At the PBEsol level, ZnCdSSe (space group Pmm2) shows a volume per atom of 23.5 Å³ per atom.
At the PBEsol level, HfZr3O8 (space group Amm2) shows a volume per atom of 11.0 Å³ per atom.
According to PBEsol, Cu2Li2NCl (space group Immm) (biaxial ε∥ = +0.5%, (010) plane) has a volume per atom of 16.0 Å³ per atom.
According to SevenNet-l3i5 (machine-learned potential), Sn2AlLiO6 (space group R3) has a volume per atom of 10.9 Å³ per atom.
At the PET-OMat-S (machine-learned potential) level, SnGaFe6 (space group P-6m2) shows a volume per atom of 13.1 Å³ per atom.
At the MACE-MPA-0 (machine-learned potential) level, SiO2 (space group C2/c) (biaxial ε∥ = -0.8%, (010) plane) shows a volume per atom of 15.5 Å³ per atom. When unstrained SiO2 (C2/c) is measured, the volume is 17.22 Å³/atom (diffraction).
At the SevenNet-0 (machine-learned potential) level, Hf5ZrN6 (space group C2/m) shows a volume per atom of 11.8 Å³ per atom.
According to SevenNet-0 (machine-learned potential), Ga4As3Bi (space group Pmm2) (biaxial ε∥ = -0.75%, (001) plane) has a volume per atom of 25.6 Å³ per atom.
According to PET-OMAD-S (machine-learned potential), Pb2SiSe4 (space group P2_1/c) (biaxial ε∥ = -1.5%, (001) plane) has a volume per atom of 27.3 Å³ per atom. Experiment gives unstrained Pb2SiSe4 (P21/c) a volume of 27.97 Å³/atom (diffraction).
At the GFN1-xTB (tight binding) level, W2Mo2S7Se (space group P3m1) (-0.5% biaxial strain in the (0001) plane) shows a volume per atom of 17.3 Å³ per atom.
At the PBEsol level, C7Si5 (space group P3m1) shows a volume per atom of 9.3 Å³ per atom.
According to PBEsol, ordered ZnS0.5Se0.5 (space group P3m1) (biaxial ε∥ = +2.25%, (0001) plane) has a volume per atom of 21.4 Å³ per atom.
According to LDA, SnMgN2 (space group R3m) (biaxial ε∥ = +1%, (11-20) plane) has a volume per atom of 14.2 Å³ per atom.
According to PET-OMat-S (machine-learned potential), Cu7Ni (space group Fm-3m) has a volume per atom of 11.6 Å³ per atom.
According to r2SCAN, Ga5SbN4As2 (space group P3m1) has a volume per atom of 15.4 Å³ per atom.
According to PBE, Na2MoO4 (space group Fd-3m) (-1.5% biaxial strain in the (111) plane) has a volume per atom of 13.7 Å³ per atom. In the lab, unstrained Na2MoO4 (Fd-3m) shows a volume of 13.50 Å³/atom (298 K, diffraction).